formula & symmetry & case & experimental value & functional & remark & result \\
\hline
ZrPt₂SSe₅ & P3m1 & uniaxial strain ∥ [0001]: +0.75% & - & LDA+SOC & - & density of electronic states g(E) within roughly 0.2 eV on either side of the Fermi level 0.150 states/eV per atom \\
hexagonal nickel nitride & - & +2.4% (101̄0) biaxial strain & - & r2SCAN & - & density of electronic states g(E) within roughly 0.2 eV on either side of the Fermi level 0.581 states/eV per atom; strain energy Es 10.03 meV/atom; mean in-plane normal stress in the tension-positive convention 6.733 GPa \\
Cd₃HgS₂Te₂ & P3m1 & uniaxial strain ∥ [0001]: +2% & - & r2SCAN & - & V/N 30.4 Å³/atom \\
Rh₃CoGa₂ & P2/m & - & - & optPBE-vdW & - & formation energy from the elements -0.38 eV per atom \\
SnSiGe2 & R3m & - & - & GFN1-xTB (tight binding) & - & V/N 25.3 Å³/atom \\
AlSb (aluminum antimonide) & P4₂/mnm & - & AlSb (phase not stated): smallest direct gap 2.3 eV (298 K, at zone centre) & evGW@r²SCAN & - & calculated minimum direct band gap 1.802 eV \\
CaMgGe & P6₃/mmc & - & - & r2SCAN & - & bulk modulus K 44 GPa \\
In7P2As5 & R3m & - & - & r2SCAN & doubtful: the gap is so narrow that the bands may be inverted & electron band mass 0.02 m_e \\
Mg₆NiPtPd₄ & I4/mmm & - & - & PBEsol & - & density of electronic states g(E) within roughly 0.4 eV on either side of the Fermi level 0.301 states/eV per atom \\
MgTi₂Ir₃ & P4/mmm & - & - & HISS & - & lowest ω_opt(Γ) (< 0 if imaginary) 57.41 cm-1 \\
In₄BiSb₃ & I4mm & - & - & sX-LDA & - & density of electronic states g(E) within roughly 0.2 eV on either side of the Fermi level 0.267 states/eV per atom \\
V₂CGe MAX phase & - & +2.25% shear, axes [11̄00] and [112̄0] & - & r2SCAN & - & average nearest-neighbor distance ⟨dNN⟩ 2.167 Å; shortest V nearest-neighbour distance 2.022 Å; maximum first-shell V–neighbour separation r_max 2.048 Å \\
Cu₂MoBr₆ & R3̄ & - & - & r²SCAN+rVV10 & - & density of electronic states g(E) within roughly 0.2 eV on either side of the Fermi level 0.564 states/eV per atom; spin polarization near EF 98.57 %; largest local magnetic moment (spin contribution) 1.981 μ_B \\
In₃GaP₄ & Pm & - & - & PBEsol & - & formation energy from the elements -0.24 eV per atom \\
SO₂ (sulfur dioxide) & P2₁2₁2₁ & +1.5% shear, axes [001] and [010] & unstrained SO2 (Aea2): highest zone-centre phonon 1322 cm⁻¹ (infrared absorption) & r²SCAN+D3(BJ) & without LO-TO splitting & highest optical phonon frequency at Γ 1334 cm-1 \\
BaSrSe₂O₆ & R3̄ & uniaxial strain ∥ [11̄00]: +1.5%, transverse dimensions constant & - & r²SCANh & - & calculated Eg 5.49 eV \\
SiC & P3m1 & +3% biaxial strain in the (11-20) plane & unstrained SiC (R3m): volume 10.33 Å³/atom (diffraction) & Tersoff (force field) & - & V/N 10.6 Å³/atom \\
CdBe₂Zn₂Se₅ & R3m & - & - & HSE06 & - & calculated minimum direct band gap 2.414 eV; directional harmonic mean hole mass ⟨1/mh*⟩⁻¹ 0.489 m_e \\
HfRu₂Sn & Fm3̄m & lattice parameters set to TiRu₂Sn values & - & SOGGA11 & - & calculated Eg 0.00 eV \\
W4Se5Te3 & P3m1 & +3% uniaxial strain along [1-100] & - & r²SCAN+rVV10 & - & mean transverse normal strain -0.543 % \\
YScAs & P4/nmm & - & - & optB88-vdW & - & density of electronic states g(E) within roughly 0.2 eV on either side of the Fermi level 0.786 states/eV per atom \\
TaMoAs2 & Imm2 & - & - & SCAN+rVV10 & - & formation energy from the elements -0.40 eV per atom \\
Ba2PtZn & Amm2 & - & - & HSE06 & - & formation energy from the elements -0.55 eV per atom \\
Sc5Al3N8 & Immm & - & - & DD-r²SCANH & - & calculated Eg 1.69 eV \\